Simulation summary

Compound & Symmetry & experiment & Method & Result \\
\hline
BaMgF$_4$ & No. 36 & a = 4.124, b = 14.501, c = 5.817 Å (200 K, diffraction, on the paper's own axes) & optB88-vdW & cell length a 4.141 Å; unit-cell parameter b 14.538 Å; lattice constant c 5.841 Å \\
CaGa2O4 & Pna21 & a = 10.189, b = 7.725, c = 9.032 Å (diffraction, on the paper's own axes) & r2SCAN0 & cell length a 10.278 Å; unit-cell parameter b 7.696 Å; lattice constant c 9.096 Å \\
AuTeI & No. 14 & a = 7.313, b = 7.624, c = 7.255 Å (crystal structure determination, on the paper's own axes) & r2SCAN & cell length a 7.671 Å; unit-cell parameter b 7.814 Å; lattice constant c 7.304 Å; crystallographic angle β 105.84 ° \\
CsErZnSe$_3$ & No. 63 & a = 4.117, b = 15.816, c = 10.857 Å (153 K, diffraction, on the paper's own axes) & AM05 & cell length a 4.096 Å; unit-cell parameter b 16.100 Å; lattice constant c 10.776 Å \\